Calculated properties

compound; symmetry; system; measured; functional; remark; E_vac − E_CBM [eV]
InGaSeTe; Cm; sheet, 2 layers; -; r2SCAN+D3(BJ); doubtful; 4.43
ZrSSe; P3m1; two-dimensional (2D) nanosheet, number of layers: 4; -; PBE+D3(BJ); doubtful; 5.25
Al3PAs2; P3m1; (11-20)-oriented surface, 5.9 Å thick film; -; PBEsol; -; 5.18
ScGeSbTe4; R3m; two-dimensional (2D) nanosheet, number of layers: 2; -; RPBE; doubtful; 4.24
SnPbSSe; R3m; (11-20)-oriented surface, 4.2 Å thick film; -; r2SCAN; -; 3.28
BiScInSbTe6; -; sheet; -; r2SCAN; doubtful; 4.92
Cd2MgSeTe2; Cm; (010)-oriented surface, 4.5 Å thick film; -; r2SCAN; -; 3.27
In2GaAlO6; R-3; (11-20) surface, 10.5 Å film; -; PBEsol; -; 5.19
SnZnAg2O4; C2/m; (010)-oriented surface, 8.0 Å thick film; -; LDA; doubtful: the k-points may have missed a band edge, or a crossing of bands; 5.64
P; -; substitutional Ge impurity (Ge_P) in a sheet, 1/32 substitution; -; MS2; -; 5.27
rock-salt NaCl; Fm-3m; (110) surface, 7.9 Å film; NaCl (Fm-3m): electron affinity = 0.8 eV (published photoelectric threshold minus luminescence-excitation gap); revPBE; -; 1.71
BaTe; -; (110) film, about 10 Å thick; -; HSE06@PBE; -; 2.23
HfZr2Se6; R-3; sheet, 1 layer; -; r2SCAN+D3(BJ); -; 5.07
cubic LaH3; -; (110)-oriented surface, 11.7 Å thick film; -; PBE; -; 2.10
AlScN2; R-3m; (11-20)-oriented surface, 7.6 Å thick film; -; SCAN; -; 3.10
AlH3; Pnnm; (010) surface, 7.4 Å film; -; HSE06@PBE; -; 3.61
HgCdS2; R3m; (11-20)-oriented surface, 8.4 Å thick film; -; PBE; -; 4.68
monoclinic ZrO2; P21/c; (001) surface, 7.8 Å film; ZrO2 (phase not stated): electron affinity = 2.5 eV; LDA; -; 3.88
AlIn2N3; Cmc21; (100)-oriented surface, 15.4 Å thick film; -; PBE; -; 4.41
rutile GeO2; P42/mnm; (100) surface, 8.9 Å film; -; PBEsol; -; 6.18
SnF4; I4/mmm; two-dimensional (2D) nanosheet, number of layers: 3; -; HSE06@PBE; -; 6.82
Ga2O3; -; (100)-oriented slab, thickness t ≈ 12 Å; -; PBEsol+D3(BJ); -; 4.89
monoclinic KO3Cl; -; (010)-oriented surface, 14.0 Å thick film; -; HSE06@PBE; -; 0.93
MoBaS4; I41/a; (001)-oriented surface, 12.2 Å thick film; -; r2SCAN; -; 4.57
GaN; -; (110)-oriented slab, ~8 Å thick, outermost Ga replaced by B; -; LAK; -; 4.83
ZnMg2Cl6; -; substitutional Se impurity at the Cl site (Se_Cl) (next to 1 Mg and 2 Zn) in a sheet, 1/18 substitution; -; PBE; doubtful; 6.62
BiSI; Pnma; (010)-oriented surface, 8.3 Å thick film; BiSI (Pnma): electron affinity = 4.3 eV (film, nanostructure, UPS ionisation energy minus optical gap); HSE06@PBE; -; 3.62
WSSe; -; neutral Se vacancy in a sheet, under -1% of biaxial strain in its plane, 36-atom cell; -; HSE06@PBE; doubtful; 3.51
SnBiSbTe4; R3m; sheet, 1 layer; -; HSE06@PBE; doubtful; 4.19
GaInTe2; R-3m; (11-20)-oriented surface, 4.2 Å thick film; -; PBE; -; 4.53
rhombohedral Al4C3; R-3m; (11-20) surface, 5.0 Å film; -; r2SCAN+D3(BJ); -; 4.31
Ga6Te3Se2S; -; sheet; -; PBE; doubtful; 4.42